Computed values

1. MoPAs (Cmc21), (010) surface, 11.6 Å film: PBEsol work function Φ 4.80 eV
2. intermetallic Co$_2$Pt$_3$Ni(100) slab (C2/m, monoclinic), 13.1 Å thick: PBEsol work function Φ 5.48 eV
3. iron rhodium, (110)-oriented film, around 8 Å in thickness: PBE work function Φ 4.79 eV
4. Hf1 Se1 Te1 (P3m1, trigonal), 2D slab, number of layers: 1: PBE+D3(BJ) work function Φ 4.78 eV
5. intermetallic AuZnGa, (10$\bar{1}$0)-oriented film, approximately 12 Å thick, indexed in the ordered unit cell, with Ag on the outermost Au sites: r2SCAN work function Φ 4.55 eV
6. AgBiS (Pnma), (010) surface, 8.8 Å film: PBEsol work function Φ 4.50 eV
7. Pt1 Se1 Te1(11$\bar{2}$0) slab (P3m1, trigonal), 9.8 Å thick: PBEsol work function Φ 5.02 eV
8. WMoSi$_4$ (tungsten molybdenum silicide), (100)-oriented film, thickness ≈ 8 Å, indexed as {001} in the underlying tetragonal cell, Ge substituted for the outermost Si: PBE work function Φ 4.41 eV
9. intermetallic W$_2$Mo$_3$(100) slab (C2/m, monoclinic), 19.2 Å thick: PBE work function Φ 4.04 eV
10. SnGe$_2$ (tin germanide) (P$\bar{3}$m1, trigonal), (10$\bar{1}$1) facet, 10.5 Å thick hydrogen-passivated film: PBEsol work function Φ 4.17 eV
11. ZrTiSi$_2$ (zirconium titanium silicide) (Pmn2$_1$, orthorhombic), (100) facet, 3.7 Å thick: PBEsol work function Φ 4.09 eV
12. intermetallic NiZn, (110)-oriented film, thickness ≈ 12 Å, Ag substituted for the outermost Zn: r2SCAN work function Φ 4.66 eV
13. ScVC$_2$ (scandium vanadium carbide) (R$\bar{3}$m, rhombohedral), (11$\bar{2}$0) facet, 6.1 Å thick: RPBE work function Φ 3.20 eV
14. AlB2N2P (Imm2), (100) surface, 3.8 Å film: PBE+D3 (remark: doubtful) work function Φ 5.25 eV
15. TaNbC$_2$ (tantalum niobium carbide) (R$\bar{3}$m, rhombohedral), (10$\bar{1}$0) facet, 3.6 Å thick: PBEsol work function Φ 3.76 eV
16. intermetallic Li$_2$Mg(100) slab (Cmcm, orthorhombic), 9.8 Å thick: PBEsol work function Φ 3.54 eV
17. intermetallic PtAu(11$\bar{2}$0) slab (P$\bar{6}$m2, hexagonal), 8.3 Å thick: r2SCAN work function Φ 5.16 eV
18. intermetallic Sc$_2$Ni$_2$Sn(100) slab (P4/mbm, tetragonal), 3.5 Å thick: r2SCAN work function Φ 3.21 eV
19. VPt$_2$Se$_6$ (vanadium platinum selenide) (C2/m, monoclinic), 2D slab, number of layers: 1: PBE+D3(BJ) work function Φ 5.17 eV
20. Au (Fm-3m), (111) surface, 7.1 Å film: r2SCAN+D3(BJ) (remark: doubtful) work function Φ 5.27 eV [lab value: work function = 5.3 eV (single crystal, (111) face)]
21. indium antimonide(010) slab (Pmmn, orthorhombic), 11.7 Å thick: PBEsol work function Φ 4.27 eV [lab value: InSb (zinc blende, F-43m): work function = 4.77 eV]
22. Ge1 Si1 Ti2(100) slab (Pmn2$_1$, orthorhombic), 3.7 Å thick: BLYP work function Φ 3.81 eV
23. AlB2-type ScB2 (P6/mmm), (11-20) surface, 6.3 Å film: PBEsol work function Φ 3.87 eV [lab value: work function = 5 eV (single crystal, (11-20) face, synchrotron X-ray photoemission)]
24. As1 Ce1 S1(100) slab (P4/nmm, tetragonal), 5.9 Å thick: r2SCAN work function Φ 4.15 eV